Computed values

| Formula | Symmetry | System | Functional | Remark | Result | experiment |
|---|---|---|---|---|---|---|
| WB | C2/c | neutral B interstitial, 32-atom cell, B-rich | r2SCAN meta-GGA | doubtful: it includes the strain energy of another functional's geometry | defect formation energy 5.33 eV | - |
| CsGeI3 | P4/mbm, tetragonal | - | PET-MAD-S 1.6 (machine-learned potential) | doubtful | mean atomic volume 41.9 A^3/atom | CsGeI3 (R3m): volume 42.79 Å³/atom (293 K, diffraction) |
| ordered Ta0.75Nb0.25C | Cmmm, orthorhombic | V_{C}[0] (next to 1 Nb and 5 Ta), 32-atom supercell, referenced to the pure elements | PET-OMAD-S (machine-learned potential) | - | defect formation energy 0.36 eV | - |
| AsB | P63/mmc, hexagonal | 2D sheet, N = 3 layers | rev-vdW-DF2 | doubtful | distance between the outermost atomic planes 7.422 Å | - |
| CoNiSi4 | R-3m | neutral Co-on-Ni antisite, 24-atom cell, from the pure elements | RPBE | doubtful: it includes the strain energy of another functional's geometry | defect formation energy -0.29 eV | - |
| (100)-oriented Fe4Ni surface | C2/m, monoclinic | film thickness 5.7 Å | DFT (PBEsol) | - | calculated bandgap energy 0.00 eV | - |
| Ag7Li | Fm-3m, cubic | - | DFT (PBE) | - | density of states within about 0.4 eV of the Fermi energy 0.289 states/eV per atom | - |
| N3TaW2 | P31c, trigonal | V_{W}[0] (site 1 of 2), 36-atom supercell, referenced to the pure elements | PET-OMat-S (machine-learned potential) | - | defect formation energy -1.59 eV | - |
| CuTi | - | (100) thin film, ~8 Å thick, outermost Cu replaced by Ag | DFT-LDA | - | density of states within about 0.2 eV of the Fermi energy 1.105 states/eV per atom | - |
| cubic diamond (C) | - | - | WC | - | mean atomic volume 5.8 A^3/atom | volume 5.67 Å³/atom (303 K, diffraction) |
| Si8TiWZr2 | C222, orthorhombic | - | PET-MAD-S 1.6 (machine-learned potential) | - | compression modulus 140 GPa | - |
| Al2O3 | Pbcn | (100) surface, 3.5 Å film | DFT-LDA | - | electron affinity χ 3.46 eV | Al2O3 (phase not stated): electron affinity 1.92 eV |
| (001)-oriented GaMo4S8 surface | F-43m, cubic | film thickness 9.7 Å | MACE-MPA-0 (machine-learned potential) | - | γ_surf 0.55 J m-2 | - |
| C2GePb3 | P3m1, trigonal | V_{Pb}[0] (next to 3 C), 24-atom supercell, referenced to the pure elements | DFT (PBE) | - | defect formation energy 2.85 eV | - |
| ZrWSi | P-62m | - | r2SCAN meta-GGA | - | density of states within about 0.4 eV of the Fermi energy 0.796 states/eV per atom | - |
| Ag3CuI4 | P-43m, cubic | - | DFT (PBEsol) | - | CBM effective mass 0.15 m_0 | - |